crystal; symmetry; case; theory; result; lab value
lutetium oxybromide; -; sheet, parallel-stacked bilayer, Br on top of Lu; HSE06+D3; "lattice parameter a 3.756 Å; average nearest-neighbor distance 2.451 Å; vertical distance between the top and bottom atoms 16.59 Å; distance between the centres of the two layers 9.998 Å"; -
LiCo2Si; Fm-3m, cubic; -; r2SCAN; "lattice parameter a 5.409 Å; crystallographic density Dx 6.418 g/cm^3; average nearest-neighbor distance 2.342 Å; average distance from Co to its 8 nearest neighbors 2.342 Å"; -
NiAuSn4; P4/mmm, tetragonal; -; r2SCAN; "lattice parameter a 4.533 Å; length of lattice vector c 6.639 Å; crystallographic density Dx 8.891 g/cm^3; average nearest-neighbor distance 2.764 Å; average distance from Au to its 8 nearest neighbors 2.881 Å"; -
Ni2SnTe2; -; sheet, bilayer, one layer rotated by 180°, Te directly above Te; r2SCAN+D3(BJ); "lattice parameter a 3.818 Å; average nearest-neighbor distance 2.541 Å; vertical distance between the top and bottom atoms 14.09 Å; distance between the centres of the two layers 8.866 Å"; -
Zr2WAu; P4/mmm; -; r2SCAN; "lattice parameter a 3.403 Å; length of lattice vector c 6.670 Å; crystallographic density Dx 12.11 g/cm^3; average nearest-neighbor distance 2.901 Å; average distance from W to its 8 nearest neighbors 2.873 Å"; -
ErHCl; -; sheet; rVV10; "lattice parameter a 3.803 Å; vertical distance between the top and bottom atoms 6.186 Å"; -
KZrO3; C2/m; -; HSE06; "lattice parameter a 11.14 Å; unit-cell edge length b 4.132 Å; length of lattice vector c 7.224 Å; crystallographic density Dx 4.097 g/cm^3; average nearest-neighbor distance 2.030 Å; lattice parameter β (conventional cell) 119.6 °"; -
NbRu2Al; P4/mmm; -; r2SCAN; "lattice parameter a 4.306 Å; length of lattice vector c 3.138 Å; crystallographic density Dx 9.188 g/cm^3; average nearest-neighbor distance 2.664 Å; average distance from Al to its 8 nearest neighbors 2.664 Å"; -
MnFe2; Fmmm, orthorhombic; -; PBEsol; "lattice parameter a 2.760 Å; unit-cell edge length b 3.914 Å; length of lattice vector c 11.90 Å; crystallographic density Dx 8.610 g/cm^3; average nearest-neighbor distance 2.394 Å; average distance from Fe to its 8 nearest neighbors 2.407 Å"; -
cadmium bromide; -; sheet, 2L, θ = 180°, Br atop Cd; r2SCAN+D3(BJ); "lattice parameter a 3.987 Å; average nearest-neighbor distance 2.788 Å; vertical distance between the top and bottom atoms 9.489 Å; distance between the centres of the two layers 6.340 Å"; -
LuCuSi; P63/mmc; -; r2SCAN; "lattice parameter a 4.068 Å; length of lattice vector c 7.299 Å; crystallographic density Dx 8.464 g/cm^3; average nearest-neighbor distance 2.557 Å; average distance from Lu to its 12 nearest neighbors 2.974 Å"; a = 4.13, c = 7.04 Å (diffraction)
L12 TiPt3; -; -; r2SCAN; "lattice parameter a 3.925 Å; crystallographic density Dx 17.39 g/cm^3; average nearest-neighbor distance 2.775 Å; average distance from Pt to its 12 nearest neighbors 2.775 Å"; a = 3.898 Å (L1_2, 298 K)